Simulation summary

Crystal  Space group  Case  Functional  Remark  Result  observed
SnSSe  -  2D form, uniaxial Δa/a<sub>0</sub> = +2.4%, with a the shortest lattice vector  optB88-vdW  -  electron effective mass m* 0.37 mₑ  -
15R-ZnS  -  relaxed from R3m polymorph 2  DFT (PBEsol)  -  energy relative to the R3m (form 1) phase -0.50 meV/atom  -
Si<sub>2</sub>CGe  P-4m2, #115  -2% (001) biaxial strain  GFN1-xTB (tight binding)  without LO-TO splitting  ω<sub>max</sub>(Γ) 514 cm⁻¹  -
TiSTe  P3m1  -  rev-vdW-DF2  -  crystal density 5.071 g/cc; nearest-neighbor distance averaged over all atoms 2.601 Å; unit cell dimension a 3.527 Å; lattice constant c 12.61 Å; mean distance d<sub>avg</sub> of the 6 nearest atoms from the Ti site 2.602 Å  -
Be2Zn2S3Se  P3m1  -  DFT (PBEsol)  -  formation energy per atom -0.85 eV/atom  -
KCaPbNbO6  F-43m  -  revPBE  -  electron effective mass m* 0.28 mₑ  -
4H-SnS<sub>2</sub>  -  -  PBE0  -  computed minimum direct band gap 2.950 eV  SnS2 (CdI2 type (C6), P-3m1): smallest direct gap = 2.88 eV (direct transition, optical absorption)
Sn<sub>2</sub>CuAu  R-3, #148  -  PET-MAD-S 1.6 (machine-learned potential)  -  cell volume per atom 20.9 A^3/atom  -
TaBiBa<sub>2</sub>O<sub>6</sub>  Amm2, #38  -  DFT (PBEsol)  -  formation energy per atom -2.50 eV/atom  -
TaKO<sub>3</sub>  R-3, #148  -  RPBE  -  cell volume per atom 16.2 A^3/atom  TaKO3 (Pm-3m): volume = 12.69 Å³/atom (298 K, diffraction)
BiSbS<sub>3</sub>  C2/m, #12  -  rVV10  -  electron effective mass m* 0.23 mₑ  -
Ca<sub>2</sub>SbNbO<sub>6</sub>  P4/mmm, #123  -  BLYP  -  computed energy band gap 0.00 eV  -